| crystal | space group | system | theory | result | lab value |
|---|---|---|---|---|---|
| NiPt | Pm-3m, #221 | on the lattice of NiAl | PBEsol+SOC | density of states within about 0.2 eV of the Fermi level 1.506 states/eV per atom; largest spin moment on one atom 0.001 μB | unstrained Ni0.5Pt0.5 (alloy, Fm-3m): ordered moment = 0.28 μB (for Ni, magnetic diffuse neutron scattering) |
| Mg3Y3RhSi2 | P-62m | - | GAM | density of states within about 0.2 eV of the Fermi level 0.540 states/eV per atom | - |
| GaAl4N3As2 | R3m, #160 | - | DFT-PBEsol | density of states within about 0.2 eV of the Fermi level 0.260 states/eV per atom | - |
| Sc2TiO | Cmmm, #65 | on the lattice of Sc2ZrO | HISS | density of states within about 0.2 eV of the Fermi level 0.565 states/eV per atom; mean Fermi velocity 4.184 10⁵ m/s | - |
| AgSiF6 | P-1, #2 | - | TASK | density of states within about 0.2 eV of the Fermi level 0.678 states/eV per atom | - |
| HfPbSi2CGe3 | Cm, #8 | - | DFT-r2SCAN | density of states within about 0.2 eV of the Fermi level 0.115 states/eV per atom | - |
| Ca2Cu3Ga | Cm, #8 | - | optB88-vdW | density of states within about 0.2 eV of the Fermi level 0.551 states/eV per atom | - |
| TiRuWN3 | P-6, #174 | - | DFT-r2SCAN | density of states within about 0.2 eV of the Fermi level 0.451 states/eV per atom; Drude plasma energy (mean over directions) 3.599 eV; Drude plasma energy (in the basal plane) 3.050 eV; Drude plasma energy (along c) 4.501 eV; resistivity times mean free path, ρλ (mean over directions) 13.61 10⁻¹⁶ Ω m²; resistivity times mean free path, ρλ (in the basal plane) 21.20 10⁻¹⁶ Ω m² | - |
| Ta2GeC | P63/mmc, #194 | - | revTPSS | density of states within about 0.2 eV of the Fermi level 0.310 states/eV per atom | - |
| AlB2-type ScZn2 | - | - | DFT (LDA) | density of states within about 0.2 eV of the Fermi level 0.713 states/eV per atom; mean Fermi velocity 4.585 10⁵ m/s | - |
| BaScCu2Ge2 | P-3m1, #164 | - | OFR2 | density of states within about 0.2 eV of the Fermi level 0.400 states/eV per atom | - |
| Cu | - | - | DFT-r2SCAN | density of states within about 0.2 eV of the Fermi level 0.286 states/eV per atom; mean Fermi velocity 11.39 10⁵ m/s; Drude plasma energy (mean over directions) 9.268 eV; resistivity times mean free path, ρλ (mean over directions) 6.564 10⁻¹⁶ Ω m² | plasma energy = 8.7 eV (Drude fit with constant interband permittivity) |